CoRu5TaW (space group Immm, No. 71) by DFT (r2SCAN) -> theoretical bandgap 0.0 eV
hexagonal CrSi2, at 15 gigapascals by GW (G0W0@r2SCAN) -> theoretical bandgap 0.6 eV [lab value: CrSi2 (P6222) at ambient pressure: band gap = 0.35 eV]
GeLa2Rh (space group Amm2, No. 38) by rMS-RPBEl -> theoretical bandgap 0.0 eV
TiRh2Li (space group P4/mmm), on the lattice of TiRh2Zn by HSEsol -> theoretical bandgap 0.0 eV
GaO4Sb (space group P2/c, No. 13) by OFR2 -> theoretical bandgap 1.4 eV
BC4CuN4 (space group P-43m, No. 215), (001)-plane biaxial strain: -2.4%, cell clamped out of plane by DFT (LDA) -> theoretical bandgap 3.4 eV
Cu3Au-type MnNi3, +1.6% equibiaxial strain in (001) by TM -> theoretical bandgap 0.0 eV [lab value: unstrained MnNi3 (ordered fcc, Pm-3m): band gap = 0 eV (metallic, no gap)]
HfN2Nb (space group Pmmn, No. 59) by OFR2 -> theoretical bandgap 0.0 eV
ClN2Sr2 (space group C2/c, No. 15) by r2SCAN+D3(BJ)-ATM -> theoretical bandgap 0.0 eV
AsHMgSr (space group P3m1, No. 156) by DFT (r2SCAN) -> theoretical bandgap 2.1 eV
Ag2PdY3 (space group C2/m, No. 12) by TM -> theoretical bandgap 0.0 eV
AgAuCs2Te2 (space group P-6m2, No. 187) by N12 -> theoretical bandgap 0.0 eV